First-principles data

Compound & Symmetry & System & Functional & Remark & Result & measured \\
\hline
Ba2MgTeO6 & Fm-3m, No. 225 & - & GGA-PBEsol & without LO-TO splitting & highest optical phonon frequency at Γ 714 cm-1 & highest zone-centre phonon 724 cm⁻¹ (powder, Raman) \\
BeHgZn2S4 & R3m, No. 160 & - & GGA-PBEsol & - & min. optical phonon freq. at Γ (imag. as negative) 28.98 cm-1 & - \\
BaSn2Te3 & P-3m1, No. 164 & - & r2SCAN meta-GGA & without LO-TO splitting & highest optical phonon frequency at Γ 131 cm-1 & - \\
ordered Sn0.5Si0.5C & Cm, No. 8 & - & r2SCAN meta-GGA & - & formation energy per atom 0.62 eV/atom & - \\
K2NaNbSe4 & I-42m, No. 121 & - & SevenNet-0 (machine-learned potential) & - & B0 13 GPa & - \\
Ag2AlBS4 & I-4, No. 82 & - & evGW0@PBEsol & - & calculated energy gap 3.11 eV & - \\
NiCuSn4 & P4/mmm, No. 123 & strained +2.4% in shear between [110] and [001] & HSE06 hybrid DFT & - & calculated energy gap 0.00 eV & - \\
Ba2LaTaO6 & C2/m, No. 12 & -3% isotropic strain within the (001) plane & vdW-DF2 & - & calculated energy gap 3.40 eV & - \\
Au2ZnSiS2Te2 & C2, No. 5 & - & r2SCAN meta-GGA & - & harmonic average of the effective mass of holes over crystal directions 0.791 m0 & - \\
Ga3AlNAs3 & Pmm2, No. 25 & - & GFN1-xTB (tight binding) & - & V/N 20.1 Å³/atom & - \\
CaMg3Te4 & Pm-3m, No. 221 & - & GGA-PBEsol & - & polycrystalline shear modulus in the Voigt-Reuss-Hill approximation 29.47 GPa; polycrystalline Young's modulus (Hill) 73.08 GPa; highest Γ-point phonon frequency of the simulation cell 219.9 cm-1; energy relative to the composition-weighted average of CaTe and MgTe in their Fm-3m forms 38.44 meV/atom; Poisson's ratio (Voigt–Reuss–Hill average) 0.240; longitudinal wave speed cL in a polycrystal 4.266 km s⁻¹ & - \\
In2Ga2S5Se & C2, No. 5 & - & GGA-PBEsol & - & formation energy per atom -0.53 eV/atom & - \\
LaRhAl4Si2 & P4/mmm, No. 123 & - & PET-OMAD-S (machine-learned potential) & - & polycrystalline shear modulus in the Voigt-Reuss-Hill approximation 48.96 GPa; polycrystalline Young's modulus (Hill) 125.6 GPa; c11 151.9 GPa; c12 57.54 GPa; c13 78.17 GPa; c33 134.5 GPa & - \\
Ca2Pd4SiGeP2 & Amm2, No. 38 & - & SevenNet-0 (machine-learned potential) & without LO-TO splitting & highest optical phonon frequency at Γ 362 cm-1 & - \\
SrZnOTe & P63mc, No. 186 & -1.5% isotropic strain within the (10-10) plane & GGA-PBEsol & - & strain energy per atom 2.876 meV/atom; mean in-plane stress σ∥ (positive = tensile) -1.373 GPa & - \\
LaCuPt2Zn2 & Cccm, No. 66 & - & HSE06 hybrid DFT & - & formation energy per atom -0.76 eV/atom & - \\
LaCu2InO4 & P-3m1 & -3% biaxial strain in the (0001) plane & GGA-PBEsol & - & V/N 15.3 Å³/atom & - \\
wurtzite-derived magnesium germanium nitride & - & - & r2SCAN meta-GGA & - & static dielectric constant 8.7 & - \\
Sn2S2SeTe & P3m1, No. 156 & uniaxial strain ε = -1% along [1-100] & rVV10 & - & DOS within ~0.2 eV of EF 0.275 states/eV per atom; strain energy per atom 0.452 meV/atom; uniaxial tensile stress (negative in compression) -0.572 GPa & - \\
CsRb2NbSe3Te & Cm, No. 8 & - & HISS & without LO-TO splitting & highest optical phonon frequency at Γ 330 cm-1 & - \\
Cd2HgZnSe4 & Cm, No. 8 & -0.8% isotropic strain within the (001) plane & DFT-LDA & - & V/N 26.0 Å³/atom & - \\
Li2TaNbO6 & Amm2 & - & AM05 & - & V/N 14.3 Å³/atom & - \\
ordered Ga0.625In0.375N & P3m1, No. 156 & - & GGA-PBEsol & - & formation energy per atom -0.29 eV/atom & - \\
EuAgSeF & P4/nmm & - & r2SCAN meta-GGA & - & formation energy per atom -2.22 eV/atom & - \\